Simulation summary

GGA-PBEsol run on TiTe (Cmcm) finished: density of electronic states g(E) within roughly 0.4 eV on either side of the Fermi level = 0.730 states/eV per atom
MS1 run on PdNi6Co2In3 (P3m1) finished: theoretical bandgap = 0.0 eV
PET-OMat-S (machine-learned potential) run on ZrNbNi2Si4 (P4mm) finished: bulk modulus = 146 GPa
rev-vdW-DF2 run on BP (P6_3/mmc), +1.5% biaxial strain in the (0001) plane, other dimensions held finished: orientationally averaged effective hole mass (harmonic average) = 0.356 m₀, elastic strain energy = 10.89 meV per atom, half-trace of the in-plane stress tensor (compression negative) = 6.595 GPa
rMS-RPBEl run on AgPd4Sn (F-43m) finished: atomic volume = 17 Å³/atom
PET-OMat-S+D3(BJ) (machine-learned potential) run on Cd5Be2S6Se (R3m) finished: elastic modulus C44 = 16.75 GPa, Hill-averaged Poisson ratio = 0.363, longitudinal sound speed in the polycrystalline material = 4.375 km/s, transverse sound velocity vt of the polycrystalline aggregate = 2.030 km/s, Debye temperature from elastic wave velocities = 242.1 K
PET-MAD-S 1.6 (machine-learned potential) run on BeZn4Te5 (I-4) (remark: without LO-TO splitting) finished: highest-frequency Γ mode without LO–TO splitting = 401 cm-1
MACE-MPA-0 (machine-learned potential) run on AgCu2 (Cmcm) finished: bulk modulus = 106 GPa
GGA-PBEsol run on AuAlSe2 (R-3m) (remark: without LO-TO splitting) finished: highest-frequency Γ mode without LO–TO splitting = 371 cm-1
GGA-PBEsol run on Sb2SeS2, sheet, +3% biaxial strain in its plane finished: orientationally averaged effective hole mass (harmonic average) = 0.770 m₀, elastic strain energy = 6.882 meV per atom, avg. in-plane σ2D (tension > 0) = 0.875 N/m
LDA (VWN) run on Au5Bi (P2/m) finished: density of electronic states g(E) within roughly 0.2 eV on either side of the Fermi level = 0.311 states/eV per atom
PBEsol+DMFT run on Cu2MnSiS3Se (Cm) finished: maximum dynamically screened moment of a d shell in the paramagnetic state = 4.778 μ_B, max. d-shell μ_inst = 4.802 μ_B
r²SCAN run on FePdPt2Ni4 (P-4m2), at 3 GPa finished: magnetization M = 0.9 μ_B/atom
GGA-PBEsol run on USbBi (P4/nmm), +3.6% biaxial strain in the (001) plane finished: lattice parameter a = 4.509 angstrom, cell parameter along the c axis = 8.476 angstrom, ρ = 10.96 g/cm3, average nearest-neighbor distance = 3.088 angstrom, shortest Sb–neighbor distance in the first coordination shell = 3.038 angstrom, maximum distance from Sb to its first-shell neighbors = 3.215 angstrom
r²SCAN run on Au2CuP (P4/mmm) finished: density of electronic states g(E) within roughly 0.2 eV on either side of the Fermi level = 0.411 states/eV per atom
HSE06 run on ordered Zr0.75Ti0.25O2 (P-43m) finished: lattice parameter a = 5.063 angstrom, ρ = 5.751 g/cm3, average nearest-neighbor distance = 1.994 angstrom, shortest Zr–neighbor distance in the first coordination shell = 2.096 angstrom, maximum distance from Zr to its first-shell neighbors = 2.329 angstrom
GGA-PBEsol run on Chevrel-phase Mo3Te4, -2% uniaxial strain along [0001] finished: atomic volume = 25 Å³/atom [experiment: unstrained Mo3Te4 (R-3): volume 24.94 Å³/atom (293 K, diffraction)]
r²SCAN run on Ti2CoIrGe2 (Pmc2_1) finished: lattice parameter a = 3.835 angstrom, lattice parameter b = 7.200 angstrom, cell parameter along the c axis = 6.263 angstrom, ρ = 9.450 g/cm3, average nearest-neighbor distance = 2.466 angstrom
HSE03+SOC run on SnSTe (P3m1) finished: density of electronic states g(E) within roughly 0.2 eV on either side of the Fermi level = 0.177 states/eV per atom, avg. Fermi velocity vF = 3.953 10⁵ m/s
LAK run on PbCdF4 (P4/mmm) finished: orientationally averaged effective hole mass (harmonic average) = 2.275 m₀
PBEsol0 run on cubic BaTiO3 (Pm-3m), +4.5% shear strain between [001] and [110] finished: theoretical smallest valence-to-conduction band gap at the same k-point = 3.688 eV [experiment: unstrained BaTiO3 (Pm-3m): band gap 3.41 eV (thermal gap from high-temperature equilibrium conductivity (above 600 C), conductivity minimum vs PO2)]
SevenNet-0 (machine-learned potential) run on MnAl2B2 (P4/mbm) finished: lowest ω_opt(Γ) (< 0 if imaginary) = 164.9 cm-1
r2SCAN+D3(BJ) run on C15H10O2 (P-1), at 2 GPa (remark: doubtful) finished: shortest O–neighbor distance in the first coordination shell = 1.020 angstrom
optB88-vdW run on CoTi2Te4 (C2/m) finished: density of electronic states g(E) within roughly 0.2 eV on either side of the Fermi level = 0.779 states/eV per atom
HSE06 run on Sc2GeSe4 (P1), P1 order with 61% unlike pairs finished: ΔHf = -1.4 eV/atom
r²SCAN run on ordered MgGa0.5Al1.5O4 (R3m), +2.4% biaxial strain in the (10-10) plane finished: electron band mass = 0.36 m₀
BEEF-vdW run on Hf5AlRh4 (P4/mmm), at 4.5 GPa finished: density of electronic states g(E) within roughly 0.2 eV on either side of the Fermi level = 0.791 states/eV per atom
r²SCAN run on Pb2Cd2SnSe5 (R3m), R3m order with 12% unlike pairs finished: electron band mass = 0.19 m₀
HSE06 run on Ti2Ag (I4/mmm), -1.5% uniaxial strain along [001] finished: density of electronic states g(E) within roughly 0.2 eV on either side of the Fermi level = 0.357 states/eV per atom, avg. Fermi velocity vF = 5.437 10⁵ m/s, elastic strain energy = 0.561 meV per atom, uniaxial normal stress (compression negative) = -0.640 GPa
r²SCAN run on WRuNi2Ge2 (P4mm) finished: ΔHf = 0.0 eV/atom
PET-MAD-S 1.6 (machine-learned potential) run on ordered Sr2Li2As0.5P0.5Bi (P-6m2) finished: atomic volume = 26 Å³/atom
LAK run on Na2YAsO4 (P2/m) finished: theoretical smallest valence-to-conduction band gap at the same k-point = 2.308 eV